Calculated properties

## pyrite-type CdS2 [Pa-3], (001) surface, 12.6 Å film
DFT (PBEsol) results
average distance from each atom to its closest neighbor: 2.266 Å
z_max − z_min of the slab's atomic positions: 10.86 Å
shortest nearest-neighbor distance: 2.081 Å

## ordered HfSe1.5S0.5 [Cm], 2D slab, 2L
PBE0@PBE results
calculated E_gap: 1.92 eV
experiment: bulk HfSe1.5S0.5 (alloy, P-3m1): band gap 1.35 eV (300 K, optical absorption edge)

## Hg3ZnSe2Te2 [Cm]
DFT (PBEsol) results
bulk modulus B: 48 GPa

## C15 HfW2 [Fd-3m], Na substituting for Hf, 1 in 8
DFT (PBEsol) results
substitution energy: 4.69 eV

## ordered CdSe0.5Te0.5 [R3m], point defect As_Se, 1/7 substitution
RPBE results
calculated largest energy gap near the Fermi level: 0.547 eV
calculated occupied-unoccupied gap: 0.000 eV

## TiHfCN [R-3m]
MACE-MPA-0 (machine-learned potential) results
remark: without LO-TO splitting
ω_max(Γ): 634 cm⁻¹

## GaSb (gallium antimonide), (110) slab, slab thickness = 4.4 Å
PBE+D3 results
remark: doubtful: it includes the strain energy of another functional's geometry
surface energy σ: 0.52 J/m2

## ZrB2 (zirconium boride) [Cmmm]
DFT (PBE) results
volume per atom: 10.3 Å^3/atom
experiment: ZrB2 (P6/mmm): volume 10.18 Å³/atom (diffraction)

## Y2Sc2InN5 (yttrium scandium indium nitride) [R3m], neutral point defect Vac_Sc (site 1 of 2), supercell of 30 atoms
DFT (LDA) results
remark: doubtful: the moment doesn't fit the electron count, so bands are partly filled on this k-mesh
total magnetization of the cell: 2.113 μ_B
highest spin moment of any atom: 0.319 μ_B

## (100)-oriented ordered W0.5Mo0.5Si2 surface [C2/m], slab thickness = 7.9 Å
optB88-vdW results
density of states within about 0.2 eV of the Fermi energy: 0.506 states/eV per atom

## Au, (111) film, about 12 Å thick, with Ni for the outermost Au
DFT (PBE) results
average distance from each atom to its closest neighbor: 2.689 Å
thickness d from the bottommost to the topmost atom: 8.788 Å
distance from a substituted site to the nearest host atom in the film: 2.627 Å

## scheelite-type YAsO4, point defect Hf_Y, 1/4 substitution
HSE06@PBE results
calculated largest energy gap near the Fermi level: 2.499 eV
calculated occupied-unoccupied gap: 1.593 eV
total magnetization of the cell: 1 μ_B
highest spin moment of any atom: 0.238 μ_B

## (11-20)-oriented ordered Ga0.8Al0.2P surface [R3m], slab thickness = 3.8 Å
DFT (PBEsol) results
conduction band minimum below the vacuum level: 3.84 eV

## WMo3C4 [Imm2], (100) surface, 5.8 Å film
DFT (PBEsol) results
surface energy σ: 3.85 J/m2

## TiSn3S4Te4 [R3m]
PET-OMat-S (machine-learned potential) results
E_f: -0.41 eV per atom

## alpha-ThSi2-type LaSi2
DFT (LDA) results
remark: doubtful: it includes the strain energy of another functional's geometry
E_f: -0.66 eV per atom
experiment: formation enthalpy -44.4 kcal/mol (298 K)

## GeYSbTe4, neutral point defect Vac_Sb in a sheet, supercell of 28 atoms
rVV10 results
remark: doubtful: the moment doesn't fit the electron count, so bands are partly filled on this k-mesh
total magnetization of the cell: 1.157 μ_B
highest spin moment of any atom: 0.154 μ_B

## ScAlO3 [R32]
DFT (PBEsol) results
remark: doubtful
conduction-band effective mass: 1.81 m₀

## Ti2CuAl [Cmmm], neutral Ti-on-Al antisite, 32-atom cell, from the pure elements
vdW-DF2 results
remark: doubtful: it includes the strain energy of another functional's geometry
formation enthalpy: 1.19 eV

## chalcopyrite CuInS2 [I-42d], (110) surface, 5.8 Å film
DFT (r2SCAN) results
conduction band minimum below the vacuum level: 4.11 eV
experiment: CuInS2 (chalcopyrite, I-42d): electron affinity 4.04 eV

## NaAgCl2 [P3m1], Cd substituting for Na (site 2 of 3), 16.7% Cd
DFT (PBEsol) results
calculated largest energy gap near the Fermi level: 0.332 eV
calculated occupied-unoccupied gap: 0.000 eV

## KLaTi2O6 (potassium lanthanum titanium oxide) [P4/mmm], point defect N_O (site 2 of 3), x_N = 8.33%
DFT (LDA) results
total magnetization of the cell: 1 μ_B
highest spin moment of any atom: 0.432 μ_B

## L12 TiZn3 [Pm-3m], neutral point defect Ti_Zn, titanium-rich, 32 atoms/cell
RPBE results
remark: doubtful: it includes the strain energy of another functional's geometry
formation enthalpy: 0.30 eV

## InTe [I4/mcm], Sb substituting for In (10-fold site), 1 in 16
PET-OMat-S (machine-learned potential) results
substitution energy: 1.63 eV